Computed values

Crystal & Space group & System & Method & Remark & Result & experimental value \\
\hline
Re$_2$YSiC & Cmcm, no. 63 & +1.5% strain applied along the [100] axis & r2SCAN & - & density of states N(E) averaged over approximately E$_F$ ± 0.2 eV 0.407 states/eV per atom & - \\
MnCo$_2$Fe$_3$ & P$\bar{3}$m1, no. 164 & -1% biaxial strain parallel to (10$\bar{1}$0) & LDA & - & density of states N(E) averaged over approximately E$_F$ ± 0.2 eV 1.181 states/eV per atom; spin polarisation in the vicinity of the Fermi level 14.27 %; maximum site-projected spin moment 2.534 Bohr magnetons & - \\
AlNbN$_2$ & P$\bar{3}$m1, no. 164 & -1.2% biaxial strain parallel to (0001) & LDA & - & density of states N(E) averaged over approximately E$_F$ ± 0.2 eV 0.236 states/eV per atom; E$_{strained}$ − E$_{unstrained}$ 5.971 meV per atom; average of the two in-plane principal stresses (tension taken as positive) -8.584 GPa & - \\
tetranickel nitride & P$\bar{4}$3m, no. 215 & +1% biaxial strain parallel to (001) & LDA & - & density of states N(E) averaged over approximately E$_F$ ± 0.2 eV 0.863 states/eV per atom; E$_{strained}$ − E$_{unstrained}$ 0.119 meV per atom; average of the two in-plane principal stresses (tension taken as positive) 0.223 GPa & - \\
Cr$_2$Ti$_3$N$_5$ & C2/m, no. 12 & -0.8% biaxial strain parallel to (010) & rVV10 & - & density of states N(E) averaged over approximately E$_F$ ± 0.2 eV 0.380 states/eV per atom; spin polarisation in the vicinity of the Fermi level -19.60 %; maximum site-projected spin moment 2.069 Bohr magnetons & - \\
GaAgSSe & - & free-standing 2D crystal, in the unit cell of InGaSSe & PBEsol & - & density of states N(E) averaged over approximately E$_F$ ± 0.2 eV 0.583 states/eV per atom & - \\
Ni3Cu3Sn2 & Pm & - & PBEsol+SOC & - & density of states N(E) averaged over approximately E$_F$ ± 0.2 eV 0.494 states/eV per atom & - \\
MoNb$_2$TiN$_4$ & P$\bar{3}$m1, no. 164 & (0001) biaxial strain, ε$_∥$ = -1.5%, ε$_⊥$ = 0 & PBEsol & - & density of states N(E) averaged over approximately E$_F$ ± 0.2 eV 0.383 states/eV per atom; E$_{strained}$ − E$_{unstrained}$ 11.90 meV per atom; average of the two in-plane principal stresses (tension taken as positive) -12.37 GPa & - \\
sulphur & Pbam, no. 55 & +2% strain applied along the [001] axis & WC & - & density of states N(E) averaged over approximately E$_F$ ± 0.2 eV 0.503 states/eV per atom; mean carrier speed at the Fermi energy 7.155 10⁵ m/s & - \\
PrFe2Ge2 & I4/mmm & - & PBEsol & doubtful & density of states N(E) averaged over approximately E$_F$ ± 0.2 eV 1.412 states/eV per atom; spin polarisation in the vicinity of the Fermi level 60.90 %; maximum site-projected spin moment 1.881 Bohr magnetons & - \\
HfZrN2 & C2/m & -3.6% uniaxial strain along [010], other dimensions held & LDA & - & density of states N(E) averaged over approximately E$_F$ ± 0.2 eV 0.290 states/eV per atom & - \\
NiV$_2$ & Fm$\bar{3}$m, no. 225 & - & WC & - & density of states N(E) averaged over approximately E$_F$ ± 0.2 eV 1.925 states/eV per atom; mean carrier speed at the Fermi energy 2.315 10⁵ m/s & - \\
BiAgNF & P3m1, no. 156 & - & PBE+D3(BJ) & - & density of states N(E) averaged over approximately E$_F$ ± 0.2 eV 0.507 states/eV per atom; mean carrier speed at the Fermi energy 4.860 10⁵ m/s & - \\
SrBeTiPb2 & P4/nmm & on the lattice of CaBeTiPb2 & PBE & doubtful & density of states N(E) averaged over approximately E$_F$ ± 0.2 eV 0.552 states/eV per atom & - \\
cesium cobalt trichloride & P6$_3$/mmc, no. 194 & ferromagnetic & AM05 & - & density of states N(E) averaged over approximately E$_F$ ± 0.2 eV 0.874 states/eV per atom; spin polarisation in the vicinity of the Fermi level -99.99 %; maximum site-projected spin moment 2.456 Bohr magnetons & CsCoCl3 (P63/mmc): ordered moment 3.11 μB (for Co, extrapolated to 0 K, by neutron diffraction, on a single crystal) \\
Ni$_2$PdPt$_3$Fe$_2$ & Pmm2, no. 25 & -0.8% strain applied along the [001] axis & PBE & - & density of states N(E) averaged over approximately E$_F$ ± 0.2 eV 0.870 states/eV per atom; spin polarisation in the vicinity of the Fermi level -51.43 %; maximum site-projected spin moment 3.133 Bohr magnetons & - \\